First-principles data

| Formula | Symmetry | System | Method | Remark | Result | measured |
|---|---|---|---|---|---|---|
| La2YAl3O9 | Cmmm | +1.2% biaxial strain in the (001) plane | PBE | - | longest La–neighbour distance in the first coordination sphere 2.785 Å; strain along the (001) plane normal -0.848 % | - |
| InAlSb2 | P-4m2 | +1% equibiaxial strain in (001) | PBEsol | - | average volume per atom 32.0 Å³/atom | - |
| ScLuAl2O6 | Pmma | at 6 GPa | PBE | - | electron band mass 1.52 m₀ | - |
| WVO4 | Cmmm | - | LAK | - | net spin moment 0.37 μB/atom | - |
| LuGa2AlO6 | Cm | - | PBE | doubtful: it relaxed to a cell whose proportions differ from the given one's by over 8% | direction-averaged hole mass m_h (harmonic mean) 0.989 m₀ | - |
| GeSi2 | I-4m2 | +1% equibiaxial strain in (001) | LDA | without LO-TO splitting | ω_max(Γ) 474 cm⁻¹ | - |
| La2Sc2GeSi | I4mm | - | PBE | doubtful: it includes the strain energy of another functional's geometry | E_form -0.65 eV/atom | - |
| AgInSi | I4mm | - | PBEsol | - | average volume per atom 18.7 Å³/atom | - |
| Ag2CoGeO4 | P-3m1 | +2% equibiaxial strain in (10-10) | PBE+D3(BJ) | - | DOS near E_F (about ±0.2 eV) 0.318 states/eV per atom; energy difference ΔE with respect to the unstrained lattice 4.452 meV/atom; mean biaxial stress (tension positive) 2.892 GPa | - |
| Hf2ZrMoN4 | P3m1 | - | r2SCAN+rVV10 | - | DOS near E_F (about ±0.2 eV) 0.371 states/eV per atom | - |
| Mg2SSe | P3m1 | - | PBE+D3(BJ) | - | theoretical electronic band gap 2.66 eV | - |
| CoAg | P-6m2 | -3% equibiaxial strain in (11-20) | PBE | - | net spin moment 0.84 μB/atom | - |
| Cs2Ge2Br3I3 | Pmmm | P = 1.5 GPa | PBE | - | theoretical electronic band gap 0.26 eV | - |
| beta-Si3N4 | - | P = 15 GPa | r²SCAN | - | theoretical direct band gap 5.400 eV | Si3N4 (cubic spinel, Fd-3m) at ambient pressure: band gap 4.8 eV (powder, soft X-ray absorption and emission spectroscopy) |
| VTaTiC3 | P3m1 | - | SevenNet-l3i5 (machine-learned potential) | - | average volume per atom 10.2 Å³/atom | - |
| FeSbO4 | F222 | +1.6% equibiaxial strain in (100) | r²SCAN | - | average volume per atom 12.6 Å³/atom | - |
| NaSc2CuO4 | C2/m | - | WC | - | average volume per atom 11.9 Å³/atom | - |
| Zn2CrMnF10 | P21/c | - | PBE+U | - | average volume per atom 13.1 Å³/atom | - |
| InI | - | ultrathin sheet, in-plane uniaxial ε = +0.5%, ⊥ shortest lattice translation | PBE | - | conduction band minimum below the vacuum level 2.77 eV | - |
| Mo2S3Se | P-6m2 | - | PBE+D3(BJ) | - | density ρ 5.692 g/cc; ⟨d_NN⟩ 2.432 Å; lattice parameter a 3.179 Å; cell length c 24.47 Å | - |
| Pt2Bi2Te5 | P-3m1 | - | PBEsol | - | DOS near E_F (about ±0.2 eV) 0.518 states/eV per atom | - |
| Nb2C | P-3m1 | +1.6% equibiaxial strain in (0001) | r²SCAN | - | DOS near E_F (about ±0.2 eV) 0.367 states/eV per atom | - |
| Ti3SiO8 | C2/m | (001) plane strained biaxially by +1.6%, remaining dimensions unchanged | rigid-ion Morse (force field) | - | energy difference ΔE with respect to the unstrained lattice 9.046 meV/atom; mean biaxial stress (tension positive) 8.799 GPa | - |
| CdZnSnO4 | Imma | +1.6% biaxial strain in the (010) plane | PBE | - | average volume per atom 13.9 Å³/atom | - |